C16H18N2 (P-1): theory against experiment

Volume
- calculated, r²SCAN+rVV10: 8.43 Å³/atom
- experiment: 9.22 Å³/atom (300 K, diffraction)